First-principles data

rhombohedral ordered Mg₀.₂Zn₀.₈O (space group #160), neutral missing oxygen atom (V_O) (site 3 of 5), supercell size: 30 atoms, reference: pure elements by DFT (PBE) → E_form 3.73 eV
Ag (space group Fm-3m), (111) surface, 14.4 Å film by DFT (PBE) → avg. NN distance r_NN 2.918 angstrom, slab thickness between the outermost nuclei 11.88 angstrom, minimum distance between any two atoms 2.917 angstrom
orthorhombic ordered ZnS₀.₇₅Te₀.₂₅ (space group #38) by Stillinger-Weber (force field) → average volume per atom 22.2 A^3/atom
monoclinic Al₃In₃As₅Sb (space group #8), neutral antimony-on-indium antisite (Sb_In) (site 2 of 3), supercell size: 36 atoms, reference: pure elements by PBEsol+D3(BJ) (remark: doubtful: it includes the strain energy of another functional's geometry) → E_form 1.36 eV
cubic nickel copper silicide NiCuSi (space group #216), neutral missing silicon atom (V_Si), supercell size: 24 atoms, reference: pure elements by DFT (r2SCAN) (remark: doubtful: it includes the strain energy of another functional's geometry) → E_form 2.93 eV
monoclinic lithium cobalt vanadium oxide Li₃Co₂VO₆ (space group #12), neutral missing oxygen atom (Va_O) (next to 1 Co, 3 Li and 2 V), supercell size: 24 atoms by DFT (PBEsol) → calculated E_gap (HOMO-LUMO) 0.024 eV
trigonal lead tin iodide Pb₂SnI₆ (space group #156), bismuth-on-lead substitution (Bi_Pb) (site 2 of 2), on 1 of 8 sublattice sites by vdW-DF-C09 (remark: doubtful: the moment doesn't fit the electron count, so bands are partly filled on this k-mesh) → M_tot per cell 0.600 μ_B, largest on-site spin moment 0.296 μ_B
W7Mo (space group Pm-3) by DFT (PBE) → density of electronic states g(E) within roughly 0.4 eV on either side of the Fermi level 0.436 states/eV per atom
monoclinic ordered Ta₀.₂₅Nb₀.₇₅N (space group #5), neutral missing tantalum atom (V_Ta), supercell size: 32 atoms, reference: pure elements by DFT (PBEsol) → E_form 3.77 eV
hexagonal MoSSe (space group #186) by PBE+D3(BJ) → lattice parameter along the a axis 3.212 angstrom, c lattice constant 12.37 angstrom, mass density 6.221 g/cm3, avg. NN distance r_NN 2.444 angstrom, mean layer spacing 6.185 angstrom
1T-HfS₂ (space group #164), 2D sheet, layer count 4 by hybrid DFT (HSE06) → calculated VBM–CBM gap 1.88 eV [expt.: bulk HfS2 (P-3m1): band gap = 2.06 eV (20 K, transmittance and thermoreflectance)]
rhombohedral Si₅P₆O₂₅ (space group #148), neutral missing oxygen atom (V_O) (site 3 of 5), supercell size: 36 atoms, reference: pure elements by DFT (PBE) (remark: doubtful) → E_form 4.95 eV
PdZn intermetallic, slab model of the (101) surface, thickness: approx. 9 Å by RPBE → density of electronic states g(E) within roughly 0.2 eV on either side of the Fermi level 0.327 states/eV per atom
anhydrite (CaSO₄) (space group #63), (001) surface plane, 10.5 Å slab by hybrid DFT (HSE06) → ionization potential (IP) 8.33 eV
rock-salt CsCl (110) surface, 9.8 Å slab by PET-OMat-S (machine-learned potential) → specific surface energy 0.17 J/m^2
orthorhombic tantalum titanium silicide TaTi₃Si₄ (space group #47) by revPBE → calculated VBM–CBM gap 0.00 eV
tungsten selenide WSe₂, 2D sheet by WC → electron affinity χ 3.54 eV
TiPtSe2Te2, sheet by rSCAN (remark: doubtful) → ionization potential (IP) 5.02 eV
cubic Ru (space group #225) by PET-OMAD-S (machine-learned potential) → B_0 327 GPa [expt.: Ru (hcp, P63/mmc): bulk modulus = 320.8 GPa]
rhombohedral NiCuAl₅ intermetallic (space group #160), neutral missing aluminum atom (V_Al) (site 3 of 5), supercell size: 28 atoms, reference: pure elements by r2SCAN+rVV10 → E_form 0.93 eV
monoclinic Hf₃SSe₅ (space group #8) by HSE06@PBE → calculated minimum vertical band gap 1.480 eV
Ti3WSi8 (space group Pm), Al substituting for Si (next to 4 Si and 4 Ti), 1 in 32 by DFT (PBE) → energy of substitution -0.20 eV
cubic Ba (space group #229) by DFT (PBEsol) → lattice parameter along the a axis 4.881 angstrom, mass density 3.922 g/cm3, avg. NN distance r_NN 4.227 angstrom, average distance between Ba and its 8 nearest neighbours 4.227 angstrom [expt.: a = 5.019 Å (cubic), density = 3594 kg/m³ (293 K)]
orthorhombic AuCuSn₈ intermetallic (space group #21) by PBE+rVV10L (remark: doubtful: it includes the strain energy of another functional's geometry) → heat of formation -0.08 eV per atom